First-principles data

Ta2O5 (Cm, No. 8), +4.5% strain along the [001] axis, no transverse cell relaxation by DFT-PBEsol => mean electron effective mass 2.25 electron masses
α-cristobalite SiO2 (P41212, No. 92) by PET-OMAD-S (machine-learned potential) => volume 14.9 Å³ per atom [experiment: volume = 14.40 Å³/atom (338 K, diffraction)]
tetragonal Sr3Ru2O7 by DFT-r2SCAN => density of states within about 0.4 eV of the Fermi level 0.237 states/eV per atom, spin polarisation near the Fermi level -73.66 %, largest spin moment on one atom 1.481 μB
VO2 (Pmc21, No. 26), +4.5% isotropic strain within the (001) plane by DFT-PBE (remark: not the ground state) => largest spin moment on one atom 0.708 μB, energy relative to the unstrained cell 40.69 meV/atom, mean in-plane stress, positive in tension 13.42 GPa